LDA gives MgHgPb₂P₄ (I4̄) a cell volume per atom of 26 Å³/atom.
As measured, Ag2FeSnS4 (I-42m) has a volume of 22.57 Å³/atom (diffraction). HSE06 gives Ag₂FeSnS₄ (Fmm2) a cell volume per atom of 23 Å³/atom.